## macedonite (TiPbO3), at 2.5 gigapascals
mBJ results
calculated band gap: 2.16 eV

## L12 Rh3Ti
DFT (PBE) results
calculated band gap: 0.00 eV
observed: band gap = 0 eV (a metal, no gap)

## Fe2RhAl (P4/mmm)
DFT (PBEsol) results
calculated band gap: 0.00 eV

## NbTaO5 (I4mm)
PBE0@PBE results
calculated band gap: 3.81 eV

## ordered GaTe0.5Se0.5 (P-6m2), uniaxially strained by -1% along [11-20]
HSE06 hybrid DFT results
calculated band gap: 0.98 eV
observed: GaTe0.5Se0.5 (alloy, monoclinic, C2/m): band gap = 1.8 eV (nanostructure, photoluminescence)

## ZrAl2CaO6 (P4/mmm)
GW (G0W0 from PBE) results
calculated band gap: 3.20 eV

## hexagonal ZnLiSb (P63mc)
GW (G0W0 from PBE) results
calculated band gap: 0.77 eV

## rutile GeO2 (P42/mnm)
HSE06@PBE results
calculated band gap: 2.93 eV
observed: band gap = 4.68 eV (rutile)

## AlGa3O6 (R3), +3% biaxial strain in the (0001) plane
DFT-LDA results
calculated band gap: 2.84 eV
observed: Al0.5Ga1.5O3 (alloy, monoclinic beta, C2/m): band gap = 5.15 eV (film, XPS energy loss onset)

## Ni2PdCo (C2/m)
DFT (PBEsol) results
calculated band gap: 0.00 eV

## ordered Mg0.2Zn0.8O (R-3m), -1.5% isotropic strain within the (0001) plane
HSE06 hybrid DFT results
calculated band gap: 3.25 eV
observed: Mg0.2Zn0.8O (wurtzite, P63mc): band gap = 3.58 eV (film, 300 K, UV-Vis transmittance and reflectance)

## ordered In0.25Ga0.75P0.25As0.75 (Pmm2), uniaxially strained by +3% along [010]
HSE03 results
calculated band gap: 0.64 eV

## Hf2V2Si3Ge (Pm), on the lattice of Ti2V2Si3Ge
LDA (VWN) results
calculated band gap: 0.00 eV

## ordered CuIn0.5Al0.5O2 (C2/m)
DFT (PBE) results
calculated band gap: 0.82 eV

## LuPdGe (P63mc)
AM05 results
calculated band gap: 0.00 eV

## Pb3SeTe2 (P-3m1)
revTPSS results
calculated band gap: 0.66 eV

## AlScY2O6 (P4/mmm), using the La2ScAlO6 cell parameters
SCAN results
calculated band gap: 2.78 eV

## CdI2-type MgI2, +2.4% isotropic strain within the (0001) plane
r2SCAN+D3(BJ) results
calculated band gap: 3.96 eV

## Sb3AsSe3 (R3m), uniaxially strained by -1.2% along [1-100]
HSE06 hybrid DFT results
calculated band gap: 1.24 eV

## ZrCuPb2 (P4/nmm)
r2SCAN meta-GGA results
calculated band gap: 0.00 eV

## WRu3O8 (P2/m), +4.5% biaxial strain in the (001) plane, other dimensions held
r2SCAN+rVV10 results
calculated band gap: 0.00 eV

## In2CS (P3m1), +1% isotropic strain within the (0001) plane
DFT (PBEsol) results
calculated band gap: 0.00 eV

## In3CoNi2 (Cmmm)
r2SCAN meta-GGA results
calculated band gap: 0.00 eV

## trigonal Te, at 4.5 gigapascals
DFT-LDA results
calculated band gap: 0.00 eV
observed: Te (hexagonal, P3121) at ambient pressure: band gap = 0.33 eV

## YLaO3 (P3m1), uniaxially strained by +1% along [11-20]
GW (G0W0 from PBE) results
calculated band gap: 5.50 eV

## ordered Na0.5Li0.5Ta0.5Nb0.5O3 (R3)
r2SCAN meta-GGA results
calculated band gap: 3.62 eV

## ordered Mg0.5Hg0.5S (R3m), using the MgCdS2 cell parameters
HSE06 hybrid DFT results
calculated band gap: 1.71 eV

## SnCdSe2 (P4mm), using the CdSnS2 cell parameters
rev-vdW-DF2 results
calculated band gap: 0.00 eV

## ordered ScIn0.5Al0.5O3 (R3)
HSE06 hybrid DFT results
calculated band gap: 5.60 eV

## AgCo (Pm-3m)
DFT-LDA results
calculated band gap: 0.00 eV

## PtGe2 (Pnnm), +4.5% shear strain between [010] and [100]
DFT (PBEsol) results
calculated band gap: 0.00 eV
observed: unstrained PtGe2 (Pnnm): band gap = 0 eV (metallic, no gap)

## ordered Ge0.5Si0.5O2 (Cmmm), uniaxially strained by +1% along [010]
DFT (PBE) results
calculated band gap: 2.61 eV